{"compound": "CsScSe2", "space_group": "C2/c", "method": "DFT-r2SCAN", "energy of formation [eV/atom]": -1.76}
{"compound": "In4P3Sb", "space_group": "Amm2", "system": "(100)-plane biaxial strain: +1.5%", "method": "DFT-PBEsol", "lowest optical phonon at the zone centre (negative if imaginary) [cm⁻¹]": 35.19}
{"compound": "HfSn3Zr4P2", "space_group": "Fmmm", "method": "HISS", "density of states within about 0.2 eV of the Fermi level [states/eV per atom]": 0.593}
{"compound": "Ti2Sn3S7Se3", "space_group": "P3m1", "method": "rVV10", "elastic constant C44 [GPa]": 9.28, "Poisson's ratio (Hill average)": 0.268}
{"compound": "rhombohedral WS2", "system": "at 0.5 GPa", "experiment": "WS2 (3R, R3m) at ambient pressure: optical gap = 2.07 eV", "method": "HSE06+D3(BJ)", "calculated band gap [eV]": 1.31}
{"compound": "MgSc2HfO6", "space_group": "R3", "method": "HSE06+BSE", "binding energy of the lowest direct exciton [eV]": 0.993, "energy of the lowest bright exciton [eV]": 5.437, "refractive index at 589 nm with excitons": 2.104}
{"compound": "Al5P3As2", "space_group": "Imm2", "system": "at 1 GPa", "method": "DFT-PBEsol", "lowest optical phonon at the zone centre (negative if imaginary) [cm⁻¹]": 77.69, "mean lattice thermal conductivity at 300 K [W/(m K)]": 35.87, "mean lattice thermal conductivity at 300 K with a single isotope of each element [W/(m K)]": 35.87}
{"compound": "Ag2SiS3", "space_group": "Cmc21", "method": "DFT-r2SCAN", "remark": "without LO-TO splitting", "top optical phonon [cm-1]": 569}
{"compound": "Ta2VPt", "space_group": "P4/mmm", "method": "MACE-MPA-0 (machine-learned potential)", "bulk modulus [GPa]": 209}
{"compound": "Al2ZrN2", "space_group": "C2/m", "method": "BEEF-vdW", "density of states within about 0.4 eV of the Fermi level [states/eV per atom]": 0.273}
{"compound": "PbGeTe4", "space_group": "I422", "system": "(001)-plane biaxial strain: +1%", "method": "DFT-r2SCAN", "lattice constant a [Å]": 6.987, "lattice constant c [Å]": 7.782, "density [g/cm³]": 6.907, "mean distance to the nearest neighbour [Å]": 2.964, "shortest distance from Te to its first shell of neighbours [Å]": 2.784, "longest distance from Te to its first shell of neighbours [Å]": 2.784}
{"compound": "RbFeSe2", "space_group": "C2/c", "system": "(010)-plane biaxial strain: -0.8%", "experiment": "unstrained RbFeSe2 (C2/c): ordered moment = 2.66 μB (for Fe, moment perpendicular to chain)", "method": "DFT-r2SCAN", "highest zone-centre vibration of the computed cell [cm⁻¹]": 304.6, "largest spin moment on one atom [μB]": 3.412, "energy relative to the unstrained cell [meV/atom]": 0.589, "mean in-plane stress, positive in tension [GPa]": -0.398}
{"compound": "ZrSn2S3Se3", "space_group": "P3m1", "system": "-0.75% uniaxial strain parallel to [11-20]", "method": "DFT (LDA)", "energy relative to the unstrained cell [meV/atom]": 0.484, "uniaxial stress, positive in tension [GPa]": -0.866}
{"compound": "SrZn5", "space_group": "P6/mmm", "experiment": "SrZn5 (Pnma): volume = 19.59 Å³/atom (diffraction)", "method": "DFT-PBEsol", "volume [Å³/atom]": 17.7}
{"compound": "SrCaSc4O8", "space_group": "F-43m", "system": "(110)-plane biaxial strain: +2.25%", "method": "DFT-PBEsol", "volume [Å³/atom]": 13.9}
{"compound": "Ta3Pt", "space_group": "Pm-3n", "method": "DFT (LDA)", "density of states within about 0.2 eV of the Fermi level [states/eV per atom]": 1.208}
{"compound": "AlHfZn4", "space_group": "P6/mmm", "method": "PET-OMAD-S (machine-learned potential)", "shear modulus (Hill average) [GPa]": 22.08, "Young's modulus (Hill average) [GPa]": 61.45, "elastic constant C11 [GPa]": 160.2, "elastic constant C12 [GPa]": 62.05, "elastic constant C13 [GPa]": 60.81, "elastic constant C33 [GPa]": 163.4}
{"compound": "Rh2CuGe", "space_group": "Fm-3m", "method": "DFT-PBEsol", "remark": "without LO-TO splitting", "top optical phonon [cm-1]": 234}
{"compound": "CrSi2", "space_group": "Fddd", "system": "(001)-plane biaxial strain: +3%", "method": "PET-OMat-S (machine-learned potential)", "lowest optical phonon at the zone centre (negative if imaginary) [cm⁻¹]": 171.5}
{"compound": "BaPdZnIn", "space_group": "R3m", "method": "r2SCAN-L", "density of states within about 0.2 eV of the Fermi level [states/eV per atom]": 0.514, "mean Fermi velocity [10⁵ m/s]": 4.865}
{"compound": "NiZnTe", "space_group": "F-43m", "method": "WC", "remark": "without LO-TO splitting", "top optical phonon [cm-1]": 169}
{"compound": "SbAsBi6", "space_group": "R3m", "method": "PET-OMAD-S (machine-learned potential)", "volume [Å³/atom]": 32.5}
{"compound": "Mg3Te2S", "space_group": "Cc", "system": "(001) in-plane biaxial strain of +1.5%, no out-of-plane cell relaxation", "method": "DFT-PBEsol", "energy relative to the unstrained cell [meV/atom]": 3.904, "mean in-plane stress, positive in tension [GPa]": 1.385}
{"compound": "HfTaW2Mo4", "space_group": "P4/mmm", "method": "DFT-PBEsol", "phonon-limited resistivity at 300 K [μΩ cm]": 5.0}